Simulation summary

Cd3Se4Zn in R3m; DFT-PBEsol; calculated minimum direct energy gap 0.522 eV
KTe in Pbam, -0.8% biaxial strain in the (001) plane; DD-PBE0; calculated minimum direct energy gap 1.777 eV
Ca5O6Sr in C2/m, -1.5% biaxial strain in the (001) plane; hybrid DFT (HSE06); calculated minimum direct energy gap 5.445 eV
zinc-blende GaAs in F-43m, -1% biaxial strain in the (110) plane; ωB97X; calculated minimum direct energy gap 5.575 eV; vs experimental value: unstrained GaAs (sphalerite, F-43m): band gap = 1.43 eV (at Γ)
BN in F-43m, +1% uniaxial strain along [001]; MGGAC; calculated minimum direct energy gap 10.26 eV; vs experimental value: BN (hexagonal layered, P63/mmc): smallest direct gap = 6.36 eV (film, 300 K, photocurrent excitation spectroscopy)
IrLiSe2 in R-3m, -1.5% biaxial strain in the (11-20) plane; hybrid DFT (HSE06); calculated minimum direct energy gap 1.801 eV
Cd3S3Se2Zn2 in R3m; DFT-PBEsol; calculated minimum direct energy gap 1.042 eV
TiRhAs in F-43m; hybrid DFT (HSE06); calculated minimum direct energy gap 2.487 eV
As2Cs3Li3 in R-3m; DFT (LDA); calculated minimum direct energy gap 1.556 eV
Cs3KLi2P2 in Pm, +3.38% shear strain between [001] and [010]; DD-RSH-CAM; calculated minimum direct energy gap 2.003 eV
rutile tin dioxide in P42/mnm, -1.2% biaxial strain in the (100) plane; hybrid DFT (HSE06); calculated minimum direct energy gap 3.079 eV; E(ε) − E(0) 3.307 meV atom⁻¹; mean in-plane stress σ_∥ (positive = tensile) -3.674 GPa; vs experimental value: unstrained SnO2 (rutile, P42/mnm): band gap = 3.5 eV
M-type lutetium tantalate in C2/c; B1WC; calculated minimum direct energy gap 5.683 eV